First-principles data

According to r²SCAN+U, Y₂CuB₄O₁₀ (P2₁/c) has a formation energy per atom of -2.9 eV atom⁻¹.

According to r2SCAN, Sr₃Pd₂Au₂Ge₄ (Immm) has an unscreened Drude plasma energy of 3.80 eV, a minimum unscreened plasma energy over polarizations of 2.46 eV, a lowest plasmon energy of 12.78 eV, a quasi-static Q_LSPR (−ε_1/ε_2) at 633 nm of 0.54, a solar absorptance of an opaque sample of 45 % and a fraction of daylight transmitted by a 10-nm-thick film of 47 %.

According to r²SCAN+rVV10, C₉H₄Ag₂N₂O₃ (C2/c) has a m_e* of 1.10 mₑ.

At the r2SCAN level, Hf3Mn2In (P4/mmm) shows an interband part of Im ε(ω) at a photon energy of 3 eV of 27 and an interband part of Im ε(ω) at a photon energy of 5 eV of 11.

At the r2SCAN level, IrPdCuSn (F4̄3m) shows an optical reflectivity R at 450 nm of 42 %, an optical reflectivity R at 550 nm of 53 %, an optical reflectivity R at 633 nm of 53 % and an optical reflectivity R at 650 nm of 55 %.

According to r2SCAN, Sc₃PtC (Pm3̄m) has an unscreened Drude plasma energy of 2.73 eV, a lowest plasmon energy of 7.78 eV, a solar absorptance of an opaque sample of 50 %, a fraction of daylight transmitted by a 10-nm-thick film of 32 % and an average interband dielectric loss factor ε″ over the 800–2500 nm band of 26.

According to r²SCAN+rVV10, C₁₃H₁₆AgClN₂ (P1̄) has an electron effective mass along a direction 17° from [11̄0] of 4.5 mₑ, an electron effective mass along a direction 12° from [111̄] of 14 mₑ and an electron m* at 20° relative to the c axis of 17 mₑ.

At the r2SCAN level, Pt₈Cu₂Al (C2/m) shows an interband part of Im ε(ω) at a photon energy of 3 eV of 13 and an interband part of Im ε(ω) at a photon energy of 5 eV of 5.2.

At the r2SCAN level, Ca₈RhSn₂ (C2/m) shows a V/N of 31 Å³ per atom.

At the r2SCAN level, MgPd₂As (Cmcm) shows a plasma frequency of 4.52 eV, a root-mean-square Fermi velocity of 6.51 ×10⁵ m/s, a ρλ of 16.6 ×10⁻¹⁶ Ω m², a lowest free-carrier plasma energy of 3.67 eV, a plasma frequency along the direction where it is highest of 5.37 eV and a resistivity × MFP along the best axis of 12.6 ×10⁻¹⁶ Ω m².

According to r2SCAN, Zr₂Co (C2/m) has an ε′(633 nm) of -1.1 and an imaginary permittivity ε″ at 633 nm of 27.

At the HSE06 level, CoGaCr₄S₈ (F4̄3m) shows a calculated band-gap energy of 0.8 eV.

At the r2SCAN level, BaPdCuSn₂ (I4̄m2) shows a nearest-neighbour Cu–Sn distance of 2.66 Å, a nearest-neighbour Pd–Sn distance of 2.66 Å and a nearest-neighbour Ba–Pd distance of 3.62 Å.

At the r2SCAN level, Ti2Fe3Ge (R-3m) shows a formation energy per atom of -0.4 eV atom⁻¹.

At the HSE06 level, CaTiAs₂ (R3m) shows a calculated band-gap energy of 0.0 eV.

According to GW (G0W0 from r²SCAN), MgTa2O6 (P321) has a calculated band-gap energy of 5.5 eV. In experiments on MgTa2O6 (P42/mnm), the band gap is 4.28 eV (absorption edge in optical transmission).